Computed values

orthorhombic Mn2PtAl3 (Pmmm), up-down-up-down spin configuration | DFT (PBEsol) | average volume per atom: 13.0 A^3/atom
L12 TiPd3 (Pm-3m), -1.2% biaxial strain in the (111) plane | optB88-vdW | average volume per atom: 14.9 A^3/atom [expt.: unstrained TiPd3 (Pm-3m): volume = 13.94 Å³/atom (diffraction)]